Sr5MgO6 (C2/m), +3% biaxial strain in the (100) plane, other dimensions held by RS-DDH -> calculated smallest direct gap 5.541 eV
CO2 (P4_2/mnm), at a pressure of 4 GPa by TM -> calculated smallest direct gap 7.374 eV
Ge3Ga3Sb3SeS2 (P31m), uniaxially strained by +2% along [11-20] by HISS -> calculated smallest direct gap 1.019 eV
ordered Ba0.25Sr0.5Ca0.25Se (Cmmm), -0.75% isotropic strain within the (010) plane by DFT-HSE06 -> calculated smallest direct gap 2.889 eV
MgPb2SnS4 (C2/m), at a pressure of 3 GPa by DFT-r2SCAN -> calculated smallest direct gap 0.904 eV
Ga4BNP4 (R3m) by DFT-HSE06 -> calculated smallest direct gap 0.487 eV, hole mass (harmonic mean over directions) 0.279 m_e
ordered MgGe0.5Si0.5N2 (I-4) by BLYP+D3(BJ) -> calculated smallest direct gap 3.934 eV
MgHg2Zn5S8 (P3m1) by TASK -> calculated smallest direct gap 1.791 eV
Sr2PtTeO6 (C2/m) by DFT-HSE06 -> calculated smallest direct gap 3.303 eV
Ba3La4S9 (R3) by DFT-HSE06 -> calculated smallest direct gap 3.367 eV
columbite-type SnO2 by DFT-HSE06 -> calculated smallest direct gap 3.220 eV [experiment: SnO2 (Pbcn): band gap 3.74 eV (film, optical transmission)]
Ge3Si6C (Cm), uniaxially strained by -3% along [001] by r²SCAN+rVV10 (remark: doubtful: the gap is so narrow that the bands may be crossed or inverted) -> calculated smallest direct gap 0.466 eV
LuScB2O6 (R-3), uniaxially strained by +0.5% along [0001] by WC -> calculated smallest direct gap 4.403 eV
Ba2AlTaO6 (Fm-3m), uniaxially strained by +1.5% along [001] by AK13 -> calculated smallest direct gap 4.098 eV
CaGaPO (P3m1) by DFT-HSE06 -> calculated smallest direct gap 3.278 eV
ZnS (P3m1), +2% biaxial (11-20) strain at constant perpendicular cell length by HSEsol -> calculated smallest direct gap 3.012 eV [experiment: unstrained ZnS (zincblende, F-43m): band gap 3.66 eV (300 K, direct)]
AgZnSO4F (C2/c) by evGW@r²SCAN -> calculated smallest direct gap 6.374 eV
Ba3BPO3 (P6_3/mmc) by DFT-HSE06 -> calculated smallest direct gap 2.520 eV
MgZnO2 (R3m), -1.5% biaxial strain in the (0001) plane by M06-HF -> calculated smallest direct gap 11.02 eV [experiment: MgZnO2 (alloy, P63mc): band gap 4.5 eV (film)]
hexagonal ZnSe, -1% isotropic strain within the (11-20) plane by DFT-HSE06 -> calculated smallest direct gap 2.512 eV [experiment: unstrained ZnSe (wurtzite, P63mc): band gap 2.8 eV (300 K, direct)]
Cd3Zn3Te5Se (Cm) by DFT-HSE06 -> calculated smallest direct gap 1.480 eV, hole mass (harmonic mean over directions) 0.474 m_e
Sr2SbI (R-3m) by M11 -> calculated smallest direct gap 5.894 eV
CaGa2O4 (Fd-3m) by BEEF-vdW -> calculated smallest direct gap 2.797 eV
CaPbCdO2Cl2 (Cm) by DFT-HSE06 -> calculated smallest direct gap 4.135 eV
KLiPdO2 (C2/m) by DFT-r2SCAN -> calculated smallest direct gap 1.877 eV
ordered In0.5Ga0.5P0.5As0.5 (P3m1) by DFT-HSE06 -> calculated smallest direct gap 0.820 eV
Cu2ZnGeSe4 (I-4) by DFT-HSE06 -> calculated smallest direct gap 1.049 eV [experiment: band gap 1.38 eV (powder, diffuse reflectance)]
Rb3PSe4 (I-43m), using the Rb3SbSe4 cell parameters by evGW0@PBEsol -> calculated smallest direct gap 4.049 eV
KAsF4 (C2), -0.75% biaxial strain in the (001) plane by HISS -> calculated smallest direct gap 7.209 eV
Hg2ZnSe2Te (I-4m2) by HSEsol -> calculated smallest direct gap 0.180 eV
InAl5N6 (P31m), on the lattice of GaAl5N6 by vdW-DF -> calculated smallest direct gap 3.843 eV
In2Ga4AlP7 (Imm2), +2% strain along the [100] axis, no transverse cell relaxation by HISS -> calculated smallest direct gap 2.178 eV